DFT results

| formula | space group | functional | cell volume per atom [A^3/atom] | expt. |
|---|---|---|---|---|
| OsNa₂Cl₆ | P2₁/c | r²SCAN | 23.8 | - |
| Mo₂MnO₄ | Fd3̄m | r²SCAN+U | 12.6 | - |
| AgSrP | P6₃/mmc | PBE | 23.7 | volume 23.09 Å³/atom (diffraction) |
| CdTa2O6 | Aea2 | r²SCAN | 12.4 | - |
| NaAlO₂ (sodium aluminate) | P4₁2₁2 | r²SCAN | 12.4 | - |
| CsRbO | P21/m | r²SCAN+rVV10 | 27.7 | - |
| Rb3GdO3 | Cmce | r²SCAN | 23.1 | - |
| CuY₂KS₄ | Cmcm | HSE06 | 22.9 | volume 22.50 Å³/atom (diffraction) |
| Y2MnFeO7 | Imma | r²SCAN+U | 11.2 | - |
| SeI₂O₆ | C2/c | r²SCAN+rVV10 | 16.7 | - |
| SrV4O9 | P4/n | r²SCAN+U | 13.3 | volume 13.19 Å³/atom (diffraction) |
| ordered PbTe₀.₈Se₀.₂ | I4/mmm | r²SCAN+rVV10 | 33.2 | - |